Measurements on Ca2CoSi2O7 (P-421m) find an ordered moment of 3.1 μB (for Co, give or take 0.2, at 2 K, by neutron diffraction, on a single crystal). According to PBE+U, Ca2CoSi2O7 (P-421m) has a maximum local spin moment of 2.700 μ_B.
Measurements on Fe (Im-3m) find an ordered moment of 2.2 μB (for Fe, neutron scattering), a Poisson's ratio of 0.29 (α, 298 K), a longitudinal speed of sound of 5950 m/s (polycrystal, electrolytic), a transverse speed of sound of 3.2 km/s (isotropic average) and a Debye temperature of 477 K (from elastic constants, low-temperature limit). According to PBEsol, bcc Fe (Im$\bar{3}$m, #229) has a maximum local spin moment of 2.114 μ_B, a Voigt-Reuss-Hill Poisson ratio ν$_{VRH}$ of 0.301, a longitudinal sound speed in the polycrystalline material of 6.463 km/s, an isotropic aggregate V$_S$ of 3.450 km/s and a Debye temperature (elastic) of 518.4 K.
According to WC, Cs4CdNi3F12 (R-3m) has a maximum local spin moment of 1.645 μ_B.
According to HSE06, BaSrNiWO$_6$ (F$\bar{4}$3m, #216) has a maximum local spin moment of 1.744 μ_B.
According to r2SCAN, RbFe$_2$P$_6$O$_{18}$ (P$\bar{1}$, #2) has a maximum local spin moment of 4.140 μ_B.
At the TPSS level, La$_2$ScFeO$_6$ (lanthanum scandium iron oxide) (P4/mmm, #123) (remark: doubtful) shows a maximum local spin moment of 2.093 μ_B.
At the rSCAN level, NaCrP2S7 (C2) (+2.4% biaxial strain in the (001) plane) shows a maximum local spin moment of 2.881 μ_B.
When CrCl3 (R-3) is measured, the ordered moment is 2.86 μB (for Cr, at 5.5 K, by neutron diffraction, on a single crystal). At the LDA level, rhombohedral CrCl3 (R-3) shows a maximum local spin moment of 2.743 μ_B.
According to PBEsol, Pb$_2$MnS$_3$ (lead manganese sulfide) (C2/m, #12) (-0.8% (100) biaxial strain) has a maximum local spin moment of 4.146 μ_B, a ΔE vs. the undeformed cell of 0.811 meV/atom and an avg. in-plane stress (+ = tension) of -0.724 GPa.
At the r2SCAN level, ordered Na$_{0.75}$Li$_{0.25}$Mn$_2$O$_4$ (Pm, #6) shows a maximum local spin moment of 3.710 μ_B.
According to r2SCAN, K$_2$CoO$_2$ (potassium cobalt oxide) (P2$_1$/c, #14) has a maximum local spin moment of 2.420 μ_B.
According to PBE+U, AgVS$_2$O$_8$ (C2/m, #12) has a maximum local spin moment of 1.900 μ_B.
At the LDA+U level, AgCrSSe (R3m, #160) (uniaxial ε_[0001] = +1.5%, ε$_⊥$ = 0) shows a maximum local spin moment of 3.233 μ_B.
At the PBE+U level, VSeO$_4$ (P2$_1$/c, #14) shows a maximum local spin moment of 1.070 μ_B.
According to PBE, an isolated sheet of CrPS$_4$ has a maximum local spin moment of 2.771 μ_B.
According to r2SCAN, AgCoNbO$_4$ (silver cobalt niobium oxide) (P4$_3$22, #95) has a maximum local spin moment of 2.650 μ_B.
At the PBEsol level, Na4FeO3 (Cc) (+2% uniaxial strain along [001], other dimensions held) shows a maximum local spin moment of 3.027 μ_B, a ΔE vs. the undeformed cell of 1.258 meV/atom and a uniaxial tensile stress (negative in compression) of 1.354 GPa.
According to PBE+U, EuPd$_2$Sb$_2$ (europium palladium antimonide) (P4/nmm, #129) has a maximum local spin moment of 6.730 μ_B.
Experiment gives KCoF3 (Pm-3m) an ordered moment of 3.3 μB (perovskite, for Co). At the WC level, perovskite KCoF3 (Pm-3m) shows a maximum local spin moment of 2.511 μ_B.
According to r2SCAN, Pb5Ti3Mn2O15 (Pmm2) has a maximum local spin moment of 2.890 μ_B.
According to r2SCAN, CoRhBO4 (Pnma) has a maximum local spin moment of 2.660 μ_B.
According to HSE06, Pb$_2$TiRuO$_6$ (lead titanium ruthenium oxide) (Pmm2, #25) (+1.6% (001) biaxial strain) has a maximum local spin moment of 1.080 μ_B.
According to PBE, cesium hexachlororuthenate (Fm-3m, no. 225) (-0.75% uniaxial strain along [001]) has a maximum local spin moment of 1.343 μ_B.
At the r2SCAN level, α′-NaV$_2$O$_5$ (starting from the Pmmn structure) shows a maximum local spin moment of 0.581 μ_B and an E − E(Cmcm) of -39.99 meV/atom.
According to PW91, CsTiBr3 (P63/mmc) (remark: doubtful: the k-mesh, or the interpolation on it, may be too coarse) has a maximum local spin moment of 1.245 μ_B.
In experiments on Mn2TiO4 (α, P4122), the ordered moment is 4.9 μB (for Mn, Mn I site, neutron diffraction). At the WC level, spinel Mn$_2$TiO$_4$ (Fd$\bar{3}$m, #227) (remark: not the ground state) shows a maximum local spin moment of 4.394 μ_B.
According to PBE, an isolated sheet of VTe$_2$ (vanadium telluride) has a maximum local spin moment of 1.387 μ_B.
In experiments on BiFeO3 (R3c), the ordered moment is 3.75 μB (R3c, for Fe). At the PBEsol level, rhombohedral BiFeO3 (R3c) shows a maximum local spin moment of 3.633 μ_B.
According to PBEsol, Ba$_2$Fe$_2$OS$_2$F$_2$ (I4/mmm, #139) (uniaxial ε_[001] = -3.6%, ε$_⊥$ = 0) has a maximum local spin moment of 3.218 μ_B, a ΔE vs. the undeformed cell of 7.867 meV/atom and a uniaxial tensile stress (negative in compression) of -3.941 GPa.
At the LDA level, tetragonal PrAu2Al2 (P4/nmm) shows a maximum local spin moment of 2.087 μ_B.
At the LDA level, ScCuCr$_2$S$_4$ (scandium copper chromium sulfide) (P4/mmm, #123) (pressurized to 5 GPa) shows a maximum local spin moment of 0.003 μ_B.
In experiments on unstrained Li2MnO3 (C2/m), the ordered moment is 2.345 μB (for Mn, 6 K, neutron powder diffraction). At the RPBE level, monoclinic Li$_2$MnO$_3$ (-1.5% uniaxial strain parallel to [100]) (remark: not the ground state) shows a maximum local spin moment of 2.649 μ_B.